Simulation summary

YbPd2Ge2 [I4/mmm]
functional: r2SCAN
volume per atom: 18 Å3/atom

NbBO4 [I41/amd]
functional: r2SCAN, of the electrons alone, at long wavelengths
Δn: 0.018
refractive index: 2.336

PbGa₂SiS₆ [P1]
functional: r2SCAN+rVV10
remark: without LO-TO splitting
highest-frequency Γ mode without LO–TO splitting: 566 cm⁻¹

PtTe [R3̄m]
functional: r2SCAN+rVV10
volume per atom: 24 Å3/atom
experiment: volume 22.65 Å³/atom (diffraction)